{"compound": "Bi4O3(BO3)2", "space_group": "#14", "method": "RPBE", "remark": "it relaxed far from the starting structure", "volume [Å³ per atom]": 15.5, "experiment": "volume 13.55 Å³/atom (diffraction)"}
{"compound": "1T-ZrS2", "method": "r2SCAN+D3", "energy of formation [eV per atom]": -1.80, "experiment": "formation enthalpy -135.3 kcal/mol (298 K)"}
{"compound": "2H-SnS2", "space_group": "P-3m1", "method": "vdW-DF2", "volume [Å³ per atom]": 25.7}
{"compound": "Fe2BP3O12", "space_group": "#176", "system": "on the r2SCAN+U structure", "method": "B3LYP", "calculated least direct gap [eV]": 4.10}